Calculated properties

Within GGA-PBEsol, HgCdSTe [P3m1] (+0.75% uniaxial strain along [11-20]) (remark: without LO-TO splitting) is found to have a top zone-centre optical mode of 240 cm⁻¹.
Si2CGe [R3m] was studied in GFN1-xTB (tight binding), where its near-Fermi-level density of states (DOS, window half-width ≈ 0.2 eV) equals 0.121 states/eV per atom.
ordered MoSe1.5Te0.5 [P3m1] ((0001) biaxial strain, ε = -1%) was studied in r²SCAN, where its calculated minimum direct band gap equals 1.289 eV. Experiment gives MoSe1.5Te0.5 (alloy, P63/mmc) an optical gap of 1.42 eV (1 layer, photoluminescence peak).
Within r²SCAN, Ti2Si3C5 [R3m] ((0001) biaxial strain, ε = +1.2%) is found to have a lattice constant a of 3.208 angstrom, a c lattice constant of 39.15 angstrom, a ρ of 3.427 g cm⁻³, an avg. NN distance rNN of 1.929 angstrom, a minimum first-shell distance around C of 1.859 angstrom and a longest center-to-vertex distance in the C coordination polyhedron of 2.091 angstrom.